{"compound": "KNa3I4", "space_group": "Cmmm, #65", "method": "PBEsol", "calculated minimum direct band gap [eV]": 3.525}
{"compound": "Ti3Ni4Ge4", "space_group": "Immm", "system": "at 3 GPa", "method": "r2SCAN", "longest Ni–X distance (X = first-shell neighbor) [Å]": 2.758, "(V − V_0)/V_0 [%]": -1.690}
{"compound": "Pb4SnS5", "space_group": "R-3m, #166", "method": "HSE06", "cell volume per atom [Å3/atom]": 26.1}
{"compound": "TiCr2S6", "space_group": "C2/m, #12", "system": "uniaxial strain ∥ [010]: +1.5%", "method": "optB86b-vdW", "electronic DOS in a window of about ±0.2 eV centered on the Fermi energy [states/eV per atom]": 0.477, "spin polarization near E_F [%]": 65.88, "max. atomic spin moment m_s [μB]": 2.367}
{"compound": "ZrFeC2", "space_group": "P4/nmm, #129", "method": "r2SCAN", "remark": "without LO-TO splitting", "highest optical phonon frequency at Γ [1/cm]": 1014}
{"compound": "CdZn3Se3Te", "space_group": "Ima2, #46", "method": "Stillinger-Weber (force field)", "bulk modulus K [GPa]": 67}
{"compound": "NaVF3", "space_group": "Imma, #74", "method": "N12", "total magnetic moment per atom [μB/atom]": 0.60}
{"compound": "FeMnSe3", "space_group": "P21/m, #11", "method": "LDA", "remark": "doubtful: it includes the strain energy of another functional's geometry", "ΔE_f [eV/atom]": -0.35}
{"compound": "HgGeH6", "space_group": "Fm-3m, #225", "method": "SevenNet-l3i5 (machine-learned potential)", "lowest optical-branch frequency at the BZ center (negative for an imaginary mode) [1/cm]": -88.33}
{"compound": "BaCa3O12", "space_group": "C2", "method": "SevenNet-l3i5 (machine-learned potential)", "remark": "without LO-TO splitting", "highest optical phonon frequency at Γ [1/cm]": 865}
{"compound": "Sc4Sb2BiP", "space_group": "P-3m1", "method": "r2SCAN", "electronic DOS in a window of about ±0.2 eV centered on the Fermi energy [states/eV per atom]": 0.210, "shear modulus (VRH average) [GPa]": 45.26, "polycrystalline Young's modulus (Hill) [GPa]": 113.2, "c11 [GPa]": 120.3, "c12 [GPa]": 44.93, "c13 [GPa]": 55.48}
{"compound": "Al4Ta3NbO16", "space_group": "C2", "method": "r2SCAN", "⟨d_NN⟩ (Al site, 6-fold coordination) [Å]": 1.931}
{"compound": "CaRuPb2O6", "space_group": "R-3, #148", "system": "uniaxial strain ∥ [1-100]: +4.5%", "method": "PET-OMat-S (machine-learned potential)", "energy relative to the unstrained structure [meV per atom]": 2.211, "tension-positive uniaxial stress [GPa]": 2.475}
{"compound": "α-AgAlO2", "system": "uniaxial strain ∥ [11-20]: +1.5%", "method": "r2SCAN", "effective mass of electrons [m0]": 0.52}
{"compound": "Li2CdGeTe4", "space_group": "I-42m", "method": "PET-OMat-S (machine-learned potential)", "bulk modulus K [GPa]": 26}
{"compound": "hexagonal NiSe", "method": "SOGGA", "θ_D from elastic constants [K]": 284.8}
{"compound": "PbHgTe2", "space_group": "P4/mmm, #123", "method": "PET-OMat-S (machine-learned potential)", "ΔE_f [eV/atom]": -0.04}
{"compound": "AlBiO3", "space_group": "C2/m", "method": "LDA", "hole effective mass (harmonic mean over directions) [m0]": 1.814}
{"compound": "PbV2O6", "space_group": "P-31m", "method": "HSE06", "calculated energy band gap [eV]": 1.25, "experimental value": "PbV2O6 (Pnma): band gap 2.6 eV"}
{"compound": "CaTiS3", "space_group": "Pm-3m, #221", "method": "r2SCAN+rVV10", "electronic DOS in a window of about ±0.2 eV centered on the Fermi energy [states/eV per atom]": 0.228}
{"compound": "Mg2CdZnTe4", "space_group": "Cm, #8", "method": "HLE17", "calculated minimum direct band gap [eV]": 2.117}
{"compound": "Si2PN3", "space_group": "P21", "method": "M11-L", "calculated minimum direct band gap [eV]": 2.859}
{"compound": "L12 PtCu3", "system": "uniaxial strain ∥ [110]: +1.5%", "method": "MACE-MPA-0 (machine-learned potential)", "energy relative to the unstrained structure [meV per atom]": 1.326, "tension-positive uniaxial stress [GPa]": 2.104}
{"compound": "Ru4IrCoSi2", "space_group": "P-4m2, #115", "method": "r2SCAN", "electronic DOS in a window of about ±0.2 eV centered on the Fermi energy [states/eV per atom]": 0.827, "spin polarization near E_F [%]": 8.68, "max. atomic spin moment m_s [μB]": 1.889}